DFT results

[r²SCAN+D3(BJ)] CaPdF₆ (space group Fm-3m, cubic), +3% (111) biaxial strain (remark: without LO-TO splitting): top zone-centre optical mode = 629 cm-1
[DFT (PBEsol)] Sn₂Cd₂Se₃Te (space group Pm, monoclinic), at the lattice parameters of Zn₂Cd₂Se₃Te (remark: without LO-TO splitting): top zone-centre optical mode = 150 cm-1
[DFT (PBEsol)] Bi₂O₂Se (space group I4/mmm, tetragonal), applied [001]–[110] shear of +1.5% (remark: without LO-TO splitting): top zone-centre optical mode = 432 cm-1
[DFT (PBEsol)] TiGeO₄ (space group P2₁/c, monoclinic) (remark: without LO-TO splitting): top zone-centre optical mode = 795 cm-1
[DFT (PBEsol)] PtPdAgAl (space group P4mm, tetragonal) (remark: without LO-TO splitting): top zone-centre optical mode = 345 cm-1
[r2SCAN meta-GGA] GdTeSe₂O (space group P4/nmm, tetragonal), at the lattice parameters of LaTeSe₂O (remark: without LO-TO splitting): top zone-centre optical mode = 435 cm-1
[r2SCAN meta-GGA] LaAuO (space group P4/nmm, tetragonal) (remark: without LO-TO splitting): top zone-centre optical mode = 438 cm-1
[PET-OMat-S (machine-learned potential)] WIr4Al3 (space group P4/mmm) (remark: without LO-TO splitting): top zone-centre optical mode = 422 cm-1
[DFT (PBEsol)] CuGa₂AsS₂ (space group I-4m2, tetragonal) (remark: without LO-TO splitting): top zone-centre optical mode = 344 cm-1
[r²SCAN+D3(BJ)] Rb₂SO₂F₄ (space group I4/mmm, tetragonal) (remark: without LO-TO splitting): top zone-centre optical mode = 1166 cm-1
[EAM (force field)] WCu5 (space group R32) (remark: without LO-TO splitting): top zone-centre optical mode = 255 cm-1
[DFT (PBEsol)] CuAu-I ordered InGaAs₂ (space group P-4m2, tetragonal), [001] axis strained uniaxially by +2% (remark: without LO-TO splitting): top zone-centre optical mode = 237 cm-1
[r2SCAN meta-GGA] Cu₂GaAlS₄ (space group I-42m, tetragonal) (remark: without LO-TO splitting): top zone-centre optical mode = 447 cm-1
[DFT (PBEsol)] LiCu₂P₂ (space group I4/mmm, tetragonal) (remark: without LO-TO splitting): top zone-centre optical mode = 525 cm-1
[MACE-MPA-0 (machine-learned potential)] K₂TlAsCl₆ (space group R3, rhombohedral), +0.8% (11-20) biaxial strain (remark: without LO-TO splitting): top zone-centre optical mode = 250 cm-1
[HSE06 hybrid DFT] ScPt₂Zn₃ (space group P6/mmm, hexagonal), ε_biax = +1% in the (0001) plane, all other strains zero (remark: without LO-TO splitting): top zone-centre optical mode = 280 cm-1
[HSE06 hybrid DFT] ZnCrF₆ (space group R-3, rhombohedral), +2.4% uniaxial deformation along [0001], cell otherwise fixed (remark: without LO-TO splitting): top zone-centre optical mode = 664 cm-1
[r2SCAN meta-GGA] TiVW₂ (space group P4/mmm, tetragonal) (remark: without LO-TO splitting): top zone-centre optical mode = 294 cm-1
[PET-OMAD-S (machine-learned potential)] MgCdPt₂In₂ (space group P-4m2, tetragonal), -2% (001) biaxial strain (remark: without LO-TO splitting): top zone-centre optical mode = 242 cm-1
[r2SCAN meta-GGA] 3C-SiC (space group F-43m, cubic), applied [110]–[001] shear of +1.5% (remark: without LO-TO splitting): top zone-centre optical mode = 808 cm-1 [experiment: unstrained SiC (3C (zinc blende), F-43m): highest zone-centre phonon = 797.5 cm⁻¹ (292 K, FTIR reflectance)]
[MACE-MPA-0 (machine-learned potential)] Hf₂ZrN (space group Cmmm, orthorhombic), +2.4% uniaxial deformation along [010], cell otherwise fixed (remark: without LO-TO splitting): top zone-centre optical mode = 388 cm-1
[DFT (PBEsol)] HfV4 (space group C2/m) (remark: without LO-TO splitting): top zone-centre optical mode = 243 cm-1
[DFT (PBEsol)] Cu₂GaAl₂ (space group P-3m1, trigonal) (remark: without LO-TO splitting): top zone-centre optical mode = 347 cm-1
[rVV10] InGaSSe2 (space group R3m) (remark: without LO-TO splitting): top zone-centre optical mode = 370 cm-1